DFT results

YZr4O9 (P1), at 2.5 GPa / r²SCAN (remark: without LO-TO splitting) / highest-frequency Γ mode without LO–TO splitting: 660 1/cm
MnAlSn (Pnma) / HSE (remark: without LO-TO splitting) / highest-frequency Γ mode without LO–TO splitting: 393 1/cm
Ca4Zn2SbAsBi2 (Cm) / PET-OMAD-S (machine-learned potential) (remark: without LO-TO splitting) / highest-frequency Γ mode without LO–TO splitting: 247 1/cm
monoclinic Hg3TeS2 (C2, monoclinic), on the lattice of Cd3TeS2 / r²SCAN (remark: without LO-TO splitting) / highest-frequency Γ mode without LO–TO splitting: 325 1/cm
Rb2YSbTe4 (P2/m) / PET-OMat-S (machine-learned potential) (remark: without LO-TO splitting) / highest-frequency Γ mode without LO–TO splitting: 163 1/cm
post-perovskite magnesium metasilicate, -1% uniaxial strain along [010] / GGA-PBEsol (remark: without LO-TO splitting) / highest-frequency Γ mode without LO–TO splitting: 803 1/cm [experimental value: unstrained MgSiO3 (R-3): highest zone-centre phonon = 802 cm⁻¹ (powder, 293 K, Raman spectroscopy)]
monoclinic YScAg4 (C2/m, monoclinic), +1% biaxial strain in the (010) plane / GGA-PBEsol (remark: without LO-TO splitting) / highest-frequency Γ mode without LO–TO splitting: 221 1/cm
orthorhombic La2SeO5 (Aem2, orthorhombic) / rVV10 (remark: without LO-TO splitting) / highest-frequency Γ mode without LO–TO splitting: 751 1/cm
pyrite-type MgSe2 / GGA-PBEsol (remark: without LO-TO splitting) / highest-frequency Γ mode without LO–TO splitting: 266 1/cm
BaInGeH (P3m1) / GGA-PBEsol (remark: without LO-TO splitting) / highest-frequency Γ mode without LO–TO splitting: 988 1/cm
LaHgAsO (P4/nmm) / HSE (remark: without LO-TO splitting) / highest-frequency Γ mode without LO–TO splitting: 388 1/cm
Zn5AuCu2 (I4/mmm) / GGA-PBEsol (remark: without LO-TO splitting) / highest-frequency Γ mode without LO–TO splitting: 230 1/cm